Formula & Space group & System & Method & Volume [Å³/atom] & lab value \\
\hline
orthorhombic Ag2PbSeTe2 & #36 & - & mBEEF & 32.7 & - \\
CsLiHfF6 & P312 & - & r²SCAN & 18.5 & - \\
cubic SnNiSb & #216 & - & MACE-MPA-0 (machine-learned potential) & 21.8 & - \\
cubic NaLiSe & #216 & - & GGA-PBEsol & 22.1 & - \\
antifluorite dicalcium stannide & - & - & mBEEF & 36.6 & - \\
NiGe & P6/mmm & - & optPBE-vdW & 14.6 & NiGe (Pnma): volume = 13.40 Å³/atom (diffraction) \\
orthorhombic V3B4 & #71 & - & MS-PBEl & 8.5 & volume = 8.62 Å³/atom (295 K, diffraction) \\
trigonal W2TiSiC4 & #156 & (0001) in-plane biaxial strain of +2% & PET-MAD-S 1.6 (machine-learned potential) & 12.4 & - \\